First-principles data

Mg2ScPd3 (space group P4/mmm, #123); optB88-vdW (remark: doubtful: it includes the strain energy of another functional's geometry); heat of formation -0.81 eV atom⁻¹
InSb3STeSe4 (space group Cm, #8); PET-OMAD-S+D3(BJ) (machine-learned potential); heat of formation -0.31 eV atom⁻¹
La2AsTe (space group R3m, #160); SCAN+rVV10; heat of formation -1.77 eV atom⁻¹
Ca6S5Se (space group C2/m, #12); PET-OMAD-S (machine-learned potential); heat of formation -2.19 eV atom⁻¹
InBiS2 (space group P2/c, #13); PBEsol; heat of formation -0.43 eV atom⁻¹
Y2MoAl3 (space group R-3m, #166); r2SCAN; heat of formation -0.44 eV atom⁻¹
Ge5SSe3Te (space group R3m, #160); PET-OMAD-S (machine-learned potential); heat of formation -0.21 eV atom⁻¹
C15 YIr2 (space group Fd-3m, #227); MACE-MPA-0 (machine-learned potential); heat of formation -0.80 eV atom⁻¹ [experiment: formation enthalpy -178.2 kJ/mol (powder, direct synthesis calorimetry at 1473 K)]